First-principles data

| compound | space group | system | method | remark | ΔHf [eV per atom] | experiment |
|---|---|---|---|---|---|---|
| ZnCuO2 | P4/mmm, tetragonal | - | PW91 | doubtful: it includes the strain energy of another functional's geometry | -0.86 | - |
| MgAg2SiS4 | Aem2, orthorhombic | - | optB88-vdW | doubtful: it includes the strain energy of another functional's geometry | -0.77 | - |
| AuSn8Sb | C222, orthorhombic | - | PW91 | doubtful: it includes the strain energy of another functional's geometry | 0.04 | - |
| CdV2O6 | C2/m | - | SCAN | doubtful: it includes the strain energy of another functional's geometry | -2.30 | - |
| K2TaNbO6 | P4/mmm, tetragonal | - | GGA-PBEsol | - | -2.70 | - |
| Pd2Ni2GeSi3 | Pm | - | GGA-PBE | doubtful: it includes the strain energy of another functional's geometry | -0.42 | - |
| TaW2MoS8 | Pmm2, orthorhombic | - | r²SCAN+D3(BJ) | - | -1.06 | - |
| Mg10TlIn | C2, monoclinic | - | PBE+D3(BJ) | doubtful: it includes the strain energy of another functional's geometry | -0.02 | - |
| In3AuSn | Cm, monoclinic | - | r²SCAN | doubtful: it includes the strain energy of another functional's geometry | -0.05 | - |
| Sr2TiNbSe6 | P4/mmm, tetragonal | - | GGA-PBE | - | -1.17 | - |
| MoB2 (molybdenum diboride) | P63/mmc, hexagonal | - | SevenNet-0 (machine-learned potential) | - | -0.52 | MoB2 (hexagonal, P6/mmm): formation enthalpy = -96.2 kJ/mol (298 K) |
| Ge2SbGaTe5 | P3m1, trigonal | - | PET-MAD-S 1.6 (machine-learned potential) | doubtful: it includes the strain energy of another functional's geometry | -0.11 | - |
| Ge6Sn2Se7Te | Pm, monoclinic | - | GGA-PBE | doubtful: it includes the strain energy of another functional's geometry | -0.26 | - |
| TaBiP2O10 | Pm, monoclinic | - | GGA-PBE | - | -1.55 | - |
| CoCu | P-6m2, hexagonal | - | GGA-PBEsol | - | 0.16 | - |
| CdMn3Te4 | P-3m1, trigonal | spin-polarized, FM | r²SCAN | doubtful: it includes the strain energy of another functional's geometry | -0.42 | - |
| LaTi2S4I | P4/mmm, tetragonal | - | SevenNet-l3i5 (machine-learned potential) | - | -1.41 | - |
| PbSi5Ge5C | Cm, monoclinic | - | PET-OMAD-S (machine-learned potential) | - | 0.17 | - |
| HfTiC2 | P-6m2, hexagonal | - | GGA-PBE | - | -0.81 | - |
| VCu2Ge | P4/mmm | - | GGA-PBE | - | -0.06 | - |
| K4PCl | P-6m2, hexagonal | - | PET-MAD-S 1.6 (machine-learned potential) | - | -0.92 | - |
| Ba2WO5 | Pnma, orthorhombic | - | GGA-PBEsol | - | -2.93 | - |
| PtNiGeSi | Pmn21, orthorhombic | - | GGA-PBE | doubtful: it includes the strain energy of another functional's geometry | -0.47 | - |
| YGa2 | P6/mmm, hexagonal | - | GGA-PBEsol | - | -0.72 | formation enthalpy = -204 kJ/mol (give or take 0.024, by direct synthesis calorimetry) |